Experimentally, WSeS (P3m1) has a highest zone-centre phonon of 422 cm⁻¹ (film, 1 layer, 10 K, Raman). r²SCAN+rVV10 predicts that WSeS (P-6m2) (remark: without LO-TO splitting) has a highest zone-center phonon of 429 cm⁻¹. r²SCAN gives SrY₄Si₃O₁₃ (#173) (remark: has imaginary modes; without LO-TO splitting) a highest zone-center phonon of 1030 cm⁻¹. r²SCAN predicts that CaCr₂Se₄ (#10) (remark: without LO-TO splitting) has a highest zone-center phonon of 280 cm⁻¹. r²SCAN predicts that LiHoSe₂ (#166) (remark: without LO-TO splitting) has a highest zone-center phonon of 251 cm⁻¹.